## Fe2AlO4 spinel [Fd-3m], +1.2% shear strain between [001] and [110]
MACE-MPA-0 (machine-learned potential) results
energy relative to the unstrained cell: -3.444 meV/atom
shear stress: -0.606 GPa

## TaMo2CN2 [Cm], +1.6% biaxial strain in the (100) plane
DFT (PBEsol) results
volume: 10.5 Å³/atom

## Fe3CoPdAu [Amm2], on the lattice of Fe3CoPdNi
DFT (PBE) results
density of states within about 0.2 eV of the Fermi level: 0.625 states/eV per atom
spin polarisation near the Fermi level: -55.48 %
largest spin moment on one atom: 2.752 μB

## cubic CaCl₂ [Fm3̄m]
DFT (PBE) results
static dielectric constant: 11.0
experiment: CaCl2 (deformed rutile, Pnnm): static permittivity 10.5

## orthorhombic Tl₂ClI [Amm2]
rev-vdW-DF2 results
lattice constant a: 5.032 Å
lattice constant b: 4.519 Å
lattice constant c: 12.50 Å
density: 6.671 g/cm³
mean distance to the nearest neighbour: 3.142 Å

## Fe4Co3Ni [P4/mmm], +2.25% shear strain between [100] and [001]
DFT (PBEsol) results
net magnetic moment: 2.13 μB/atom

## trigonal InAsO₄ [P3₁21], +2.4% biaxial strain parallel to (0001)
DFT (PBEsol) results
strain normal to the (0001) plane: -0.940 %

## TeMoO6 [P21/m]
revTPSS results
remark: doubtful
density of states within about 0.4 eV of the Fermi level: 0.121 states/eV per atom

## rhombohedral Na₂ClBr [R3̄m], -1% biaxial strain parallel to (101̄0)
PBE+SOC results
calculated band gap: 4.06 eV

## hexagonal WS₃ [P6/mmm]
r2SCAN meta-GGA results
remark: doubtful
density of states within about 0.4 eV of the Fermi level: 0.482 states/eV per atom

## tetragonal MgCo₂F₈ [I422]
r2SCAN meta-GGA results
largest spin moment on one atom: 3.150 μB

## α-LiAlO₂ [R3̄m], ε_[0001] = -0.5%, uniaxial
PET-OMat-S+D3(BJ) (machine-learned potential) results
volume: 7.9 Å³/atom
experiment: unstrained LiAlO2 (P41212): volume 10.52 Å³/atom (diffraction)

## monoclinic NaLiAg₂In₄S₈ [C2]
r2SCAN meta-GGA results
mean electron effective mass: 0.22 m_e

## tetragonal In₂PAs [P4̄m2], +0.8% biaxial strain parallel to (110)
PET-MAD-S 1.6+D3(BJ) (machine-learned potential) results
remark: without LO-TO splitting
highest zone-center phonon frequency: 297 cm-1

## L12 ZrIr₃
DFT (PBE) results
lattice constant a: 3.976 Å
density: 17.65 g/cm³
mean distance to the nearest neighbour: 2.811 Å
experiment: a = 3.943 Å (Cu3Au type)

## Ge3Si7 [R3m]
Tersoff (force field) results
volume: 20.8 Å³/atom